SnSb$_{2}$Te$_{4}$ (space group R-3m, no. 166), 2D sheet, thickness of 2 layers by HSE06 hybrid DFT -> calculated smallest direct gap 0.580 eV
fluorite-type BaCl$_{2}$, (110)-oriented surface, slab thickness = 7.7 Å by HSEsol -> calculated smallest direct gap 5.715 eV
CuLiClBr (space group P3m1, no. 156) by rVV10 -> calculated smallest direct gap 1.200 eV
galena (PbS) (space group Fm-3m), (110) surface, 4.2 Å film by DFT (PBEsol) -> calculated smallest direct gap 1.910 eV [experiment: bulk PbS (rocksalt, Fm-3m): smallest direct gap = 0.41 eV (300 K, direct)]
ordered Ge$_{0.5}$Si$_{0.5}$O$_{2}$ (space group C222$_{1}$, no. 20), (110)-oriented surface, slab thickness = 10.0 Å by DFT (PBEsol) -> calculated smallest direct gap 3.869 eV
beta-Si$_{3}$N$_{4}$ by DFT (PBEsol) -> calculated smallest direct gap 4.354 eV [experiment: Si3N4 (Fd-3m): band gap = 5.05 eV]
AlInSc$_{2}$YN$_{5}$ (space group Imm2, no. 44) by r2SCAN meta-GGA -> calculated smallest direct gap 1.370 eV
LiI, (001) film, about 15 Å thick, with Na for the outermost Li by DFT (PBE) -> calculated smallest direct gap 4.160 eV
WMo3O12 (space group Amm2), sheet, 2 layers by rev-vdW-DF2 (remark: doubtful: the gap is so narrow that the bands may be crossed or inverted) -> calculated smallest direct gap 0.864 eV
2H-GaAs by PBE0@PBE -> calculated smallest direct gap 1.592 eV [experiment: GaAs (zincblende, F-43m): band gap = 1.4 eV]
Sn$_{2}$PbO$_{3}$ (space group Pmmn, no. 59) by DFT-LDA -> calculated smallest direct gap 1.929 eV
SnGeSi$_{4}$ (space group Cm, no. 8), (010)-oriented surface, 8.0 Å layer with hydrogen surface passivation by HSE06 hybrid DFT -> calculated smallest direct gap 1.913 eV
ZnSrPF, film with its surfaces parallel to the (100) planes, ~8 Å thick by HSE06@PBE -> calculated smallest direct gap 2.003 eV
rutile TiO$_{2}$, (001)-oriented surface, slab thickness = 7.4 Å by HSE06 hybrid DFT -> calculated smallest direct gap 3.148 eV [experiment: bulk TiO2 (rutile, P42/mnm): smallest direct gap = 3.2 eV]
BiSb$_{3}$Se$_{2}$Te$_{4}$ (space group Cm, no. 8), 2D sheet, thickness of 2 layers by PBE+D3(BJ) -> calculated smallest direct gap 0.463 eV
W$_{3}$S$_{4}$Se$_{2}$ (space group Cm, no. 8) by DFT-LDA -> calculated smallest direct gap 1.614 eV
ordered Zr$_{0.5}$Ti$_{0.5}$O$_{2}$ (space group Pmma, no. 51) by r2SCAN meta-GGA -> calculated smallest direct gap 2.636 eV [experiment: Zr0.5Ti0.5O2 (alloy, Pbcn): band gap = 3.65 eV (diffuse reflectance at room temperature)]
rocksalt YbS (space group Fm-3m, no. 225), (001)-oriented surface, slab thickness = 11.3 Å by HSEsol (remark: 4f levels left out) -> calculated smallest direct gap 2.883 eV
orthorhombic-I HfO$_{2}$ (space group Pbca, no. 61), (001)-oriented surface, slab thickness = 15.1 Å by DFT (PBE) -> calculated smallest direct gap 3.485 eV [experiment: bulk HfO2 (phase not stated): smallest direct gap = 5.9 eV]
SnGeSe2 (space group Cmc21), (110) surface, 8.3 Å film by HSE06@PBE -> calculated smallest direct gap 1.307 eV
matlockite-type SrFBr (space group P4/nmm, no. 129), (100)-oriented surface, slab thickness = 4.2 Å by DFT (PBEsol) -> calculated smallest direct gap 4.819 eV
monoclinic Cu$_{2}$GeS$_{3}$ by HSE06 hybrid DFT -> calculated smallest direct gap 1.151 eV [experiment: band gap = 1.59 eV (exciton photoluminescence)]
NbLiO$_{3}$, film with its surfaces parallel to the (10-11) planes, about 9 Å thick, with selenium in place of the outermost oxygen by optB88-vdW -> calculated smallest direct gap 2.079 eV
SnZnO$_{3}$ (space group C2/m, no. 12) by HSE06@PBE -> calculated smallest direct gap 3.266 eV [experiment: SnZnO3 (R-3): band gap = 3.7 eV (powder, optical absorption)]
SnZrS$_{4}$ (space group P2/m, no. 10), 2D sheet, 1-layer slab by HSE06 hybrid DFT -> calculated smallest direct gap 1.829 eV
ordered In$_{0.4}$Ga$_{0.6}$P (space group Imm2, no. 44), (100)-oriented surface, slab thickness = 8.0 Å by DFT (PBE) -> calculated smallest direct gap 1.427 eV [experiment: In0.4Ga0.6P (alloy, F-43m): optical gap = 1.85 eV (continuous film 3-3.5 nm thick on GaP(111), made by In ion implantation and annealing, optical absorption edge extrapolation)]
WSTe (space group P-3m1), sheet, 2 layers by rev-vdW-DF2 -> calculated smallest direct gap 1.508 eV
zincblende ZnO, (110)-oriented surface, slab thickness = 8.1 Å by HSE06@PBE -> calculated smallest direct gap 2.880 eV [experiment: bulk ZnO (zinc blende, F-43m): band gap = 3.27 eV]
AlAs, film with its surfaces parallel to the (110) planes, about 14 Å thick, with nitrogen in place of the outermost arsenic by HSE06 hybrid DFT -> calculated smallest direct gap 0.551 eV
rocksalt SnTe, (001)-oriented surface, slab thickness = 9.4 Å by DFT-LDA -> calculated smallest direct gap 0.202 eV [experiment: bulk SnTe (rock salt, Fm-3m): band gap = 0.18 eV]
Na$_{2}$S (space group Fm-3m, no. 225), (110)-oriented surface, slab thickness = 6.8 Å by HSE06@PBE -> calculated smallest direct gap 3.247 eV
NaCl-type SnSe, (001)-oriented surface, slab thickness = 6.0 Å by DFT-LDA -> calculated smallest direct gap 0.844 eV [experiment: bulk SnSe (orthorhombic layered Pmcn, Pnma): smallest direct gap = 1.05 eV (300 K, polarised white-light reflection/transmission)]